DFT results

With SCAN, we obtain for NaBa2CsCl6 (R3, rhombohedral) (remark: doubtful: it includes the strain energy of another functional's geometry) a formation energy per atom of -2.55 eV per atom. Calculations on CdIn2SiO6 (R-3) with DFT (LDA) yield a formation energy per atom of -2.02 eV per atom. With DFT (PBEsol), we obtain for SrPtGe2 (R-3m, rhombohedral) a lowest zone-center optical phonon frequency (negative if imaginary) of 83.74 cm-1, a basal-plane ρe-ph at room temperature of 19.52 μΩ-cm, a phonon-limited electrical resistivity ρc at room temperature of 33.13 μΩ-cm, an EPC constant λ of 0.445 and a mean free path of electrons at room temperature of 8.868 nm. With r2SCAN+D3(BJ), we obtain for MoOBr2Cl2 (P1) a calculated density of 3.833 g/cm^3, a mean NN distance of 2.149 Å, an avg. NN distance (Cl) of 2.298 Å and an avg. NN distance (Br) of 2.455 Å. With PET-OMAD-S (machine-learned potential), we obtain for marcasite FeTe2 (Pnnm) (at 3 GPa) a bulk elastic modulus of 117 GPa. With DFT (PBEsol), we obtain for Ga3Al4P6Sb (R3m, rhombohedral) a bulk elastic modulus of 79 GPa. Calculations on Ca3SeSi2C (Cmmm, orthorhombic) with DFT (PBEsol) yield a formation energy per atom of -0.46 eV per atom. With hybrid DFT (HSE06), we obtain for CsCu2VS4 (Ama2, orthorhombic) a computed energy gap of 2.21 eV. With r2SCAN+SOC, we obtain for Ag2Cu2TiS4 (I-42m) a formation energy per atom of -0.70 eV per atom. Calculations on iridium pernitride (P2_1/c, monoclinic) (+1.5% uniaxial strain along [100]) with DFT (LDA) yield an E_strained − E_unstrained of 4.778 meV atom⁻¹ and an applied uniaxial stress (σ > 0 for tension) of 11.32 GPa. Calculations on CuAlSnSe4 (I-4, tetragonal) (+2% biaxial strain in the (001) plane) with hybrid DFT (HSE06) (remark: without LO-TO splitting) yield a maximum zone-center phonon frequency (no LO-TO splitting) of 347 cm-1. Calculations on ordered Sc0.5In0.5N (P4/nmm, tetragonal) (+0.75% biaxial strain in the (001) plane) with DFT (r2SCAN) yield a relative change in the (001) interplanar spacing of -0.612 %. Calculations on TiCuAl (Imma, orthorhombic) with EAM (force field) yield a G_Hill of 29.94 GPa, a Young's modulus E in the Hill approximation of 80.96 GPa, a VRH Poisson's ratio of 0.352, a longitudinal acoustic velocity (polycrystalline average) of 5.098 km s⁻¹, a transverse acoustic velocity vT in polycrystalline form of 2.438 km s⁻¹ and a θD from elastic constants of 329.5 K. With DFT (r2SCAN), we obtain for CdGeAsSb (Cc) a calculated density of 5.603 g/cm^3, a mean NN distance of 2.554 Å, an a-axis lattice constant of 8.765 Å, a b-axis length of 8.765 Å, a lattice parameter c of 7.268 Å and a conventional unit-cell parameter β of 125.9 deg. With PET-OMat-S (machine-learned potential), we obtain for RbAgAu2Se2 (C2/m, monoclinic) a G_Hill of 4.36 GPa, a Young's modulus E in the Hill approximation of 11.31 GPa, a VRH Poisson's ratio of 0.297, a longitudinal acoustic velocity (polycrystalline average) of 1.546 km s⁻¹, a transverse acoustic velocity vT in polycrystalline form of 0.831 km s⁻¹ and a θD from elastic constants of 86.42 K. Calculations on In2Au4AsBi (I4/mmm, tetragonal) with PET-OMat-S (machine-learned potential) (remark: doubtful: it relaxed to a cell whose proportions differ from the given one's by over 8%) yield a cell volume per atom of 23.6 Å³/atom. With DFT (PBEsol), we obtain for Si5C3 (Amm2, orthorhombic) (at 12 GPa) a longest Si bond length in the first coordination shell of 1.941 Å and a relative change in volume ΔV/V0 of -7.443 %. With PBE0+SOC, we obtain for Sr2TeI2 (R-3m, rhombohedral) a computed energy gap of 3.98 eV. Calculations on CsMgN3O6 (R3, rhombohedral) with DFT (PBEsol) (remark: without LO-TO splitting) yield a maximum zone-center phonon frequency (no LO-TO splitting) of 1392 cm-1. With HSE06+BSE, we obtain for CsPSO2 (Immm, orthorhombic) a binding energy of the lowest zero-momentum exciton of 2.899 eV. With WC, we obtain for BaSrAuSb (F-43m) a computed minimum direct band gap of 0.914 eV. Calculations on AgGeSiP3 (Cm, monoclinic) with hybrid DFT (HSE06) (remark: doubtful) yield a computed minimum direct band gap of 0.411 eV. With DFT (LDA), we obtain for CsO4Br (I41/amd) a cell volume per atom of 17.3 Å³/atom. In the lab, it shows a volume of 20.42 Å³/atom (diffraction). With DFT (PBEsol), we obtain for Y2InC (R-3m, rhombohedral) (remark: without LO-TO splitting) a maximum zone-center phonon frequency (no LO-TO splitting) of 423 cm-1.